HSE06 run on SrSnSeS (space group Cm) finished: calculated band-gap energy = 0.7 eV
HSE06 run on (101)-oriented Ag2TeI4 surface (space group I4/m), 11.0 Å thick layer finished: calculated band-gap energy = 2.5 eV
WC run on Au2AgIn2 (space group Pmmn) finished: calculated band-gap energy = 0.0 eV
LDA run on tin telluride SnTe3 (space group P4/mmm), (110) surface plane, 18.9 Å thick layer finished: calculated band-gap energy = 0.0 eV
v2-sregTM run on (100)-oriented NbSi2C3 surface (space group Imm2), 9.4 Å thick layer finished: calculated band-gap energy = 0.0 eV
HISS run on CdI2-type HfTe2 (remark: doubtful) finished: calculated band-gap energy = 0.2 eV
HISS+SOC run on molybdenum carbide Mo2C (space group Pnnm), (010) surface plane, 10.4 Å thick layer finished: calculated band-gap energy = 0.0 eV [measured: bulk MoC0.5 (alloy, β, hexagonal, P63/mmc): band gap 0 eV (a metal, no gap)]
HSE06 run on (100)-oriented intermetallic SrAg4 surface (space group I4/mmm), 8.6 Å thick layer finished: calculated band-gap energy = 0.0 eV
HSE06 run on (101)-oriented intermetallic Zr5Ga3 surface (space group I4/mcm), 11.9 Å thick layer finished: calculated band-gap energy = 0.0 eV [measured: bulk Zr5Ga3 (D8_8 (Mn5Si3 type), P63/mcm): band gap 0 eV (a metal, no gap)]
r²SCAN+D4 run on Sb2SeS2, two-dimensional structure finished: calculated band-gap energy = 1.1 eV
HSE03 run on intermetallic Sc3Hf4Zr4 (space group Immm) finished: calculated band-gap energy = 0.0 eV
LDA run on InGa2S2Se (space group Cm) finished: calculated band-gap energy = 1.2 eV
HSE06 run on ytterbium copper silicide YbCu2Si2, film with its surfaces parallel to the (100) planes, thickness of about 8 Å, with substitution of the outermost Cu by Ag finished: calculated band-gap energy = 0.0 eV
PBEsol+SOC run on intermetallic NbPt, film with its surfaces parallel to the (100) planes, with a thickness of about 9 Å finished: calculated band-gap energy = 0.0 eV
r²SCAN+rVV10 run on chalcopyrite CdGeP2 (space group I-42d) finished: calculated band-gap energy = 1.2 eV [measured: band gap 1.8 eV]
PBEsol run on SrMgAgZn (space group R3m) finished: calculated band-gap energy = 0.0 eV
LDA run on (0001)-oriented intermetallic AgCu2Al4 surface (space group R-3m), 15.3 Å thick layer finished: calculated band-gap energy = 0.0 eV
HSE06 run on silver palladium fluoride Ag2PdF4 (space group P21/c), (010) surface plane, 13.1 Å thick layer finished: calculated band-gap energy = 3.0 eV
PBEsol run on Rb2WClI2Br3 (space group Fmm2) finished: calculated band-gap energy = 0.0 eV
GW (G₀W₀@r²SCAN) run on TiSi2C3 (space group Imm2) finished: calculated band-gap energy = 1.6 eV
r2SCAN run on calcium zinc germanide CaZnGe (space group P63/mmc), (11-20) surface plane, 6.4 Å thick layer finished: calculated band-gap energy = 0.0 eV
r2SCAN run on tin nickel fluoride Sn2NiF6 (space group P-3) finished: calculated band-gap energy = 2.8 eV
vdW-DF2 run on Tl2Pd3Se4 (space group Fmmm), (110) surface, 10.8 Å film finished: calculated band-gap energy = 0.2 eV
HSE06 run on (100)-oriented intermetallic Y3Ir surface (space group Pnma), 7.2 Å thick layer finished: calculated band-gap energy = 0.0 eV [measured: bulk Y3Ir (Pnma): band gap 0 eV (metallic, no gap)]
HSEsol run on Sr2PtNiO6 (space group R-3), (11-20) surface, 11.1 Å film finished: calculated band-gap energy = 0.8 eV
HISS+SOC run on cesium thallium telluride CsTlTe (space group P3m1) finished: calculated band-gap energy = 1.8 eV
HLE16 run on RbLiCdS2 (space group C2/m) finished: calculated band-gap energy = 3.3 eV
DD-r²SCANH run on TeSeO4 (space group Ima2) finished: calculated band-gap energy = 5.0 eV
LDA run on TiZrCoSi2 (space group F222) finished: calculated band-gap energy = 0.0 eV
vdW-DF2 run on Sb3AsS6 (space group Pmc21), two-dimensional structure, number of layers: 1 finished: calculated band-gap energy = 1.1 eV
HSE06 run on Pd3Ag (space group Pm-3m), (311) surface, 10.6 Å film finished: calculated band-gap energy = 0.0 eV
PBEsol+DMFT run on La4Fe2AlGaC2 (space group I4/mmm) finished: calculated band-gap energy = 0.0 eV